GGA-PBE run on WCs4SeO6 in P3 finished: computed band gap = 2.4 eV
PBE+D3 run on ordered Ga0.5Al0.5Te in P3m1 finished: computed band gap = 0.5 eV
HSE run on tetragonal zircon bismuth vanadate finished: computed band gap = 3.7 eV
GGA-PBEsol run on CoCu2Ti intermetallic in P4mm, (110) face, 4.3 Å film finished: computed band gap = 0.0 eV
HSE06@PBE run on BN in P-6m2 finished: computed band gap = 5.6 eV [experimental value: optical gap = 6.04 eV (deep-UV cryogenic micro-photoluminescence of the exciton)]
GGA-PBEsol run on titanium nickel silicide (TiNiSi) in F-43m, (110) face, 7.8 Å film (remark: doubtful: the gap is so narrow that the bands may be crossed or inverted) finished: computed band gap = 0.1 eV
GGA-PBE run on beta-silicon nitride, (0001) face, 4.4 Å film finished: computed band gap = 1.2 eV [experimental value: bulk Si3N4 (amorphous): band gap = 5.0 eV (298 K)]
HSE06@PBE run on ordered In0.5Ga0.5N in P3m1, (11-20) face, 5.0 Å film finished: computed band gap = 1.6 eV [experimental value: In0.5Ga0.5N (alloy, wurtzite, P63mc): band gap = 1.75 eV (film, 295 K, optical absorption)]
GGA-PBE run on Hf2SnSiO8 in I-4m2 finished: computed band gap = 3.6 eV
HSE06@PBE run on ordered Hf0.5Zr0.5O2 in Pmmn finished: computed band gap = 6.2 eV
PBE0@PBE run on β-yttrium disilicate in C2/m, (110) face, 10.7 Å film finished: computed band gap = 6.7 eV
WC run on Li3Ga2 intermetallic in R-3m, (0001) face, 4.6 Å film finished: computed band gap = 0.0 eV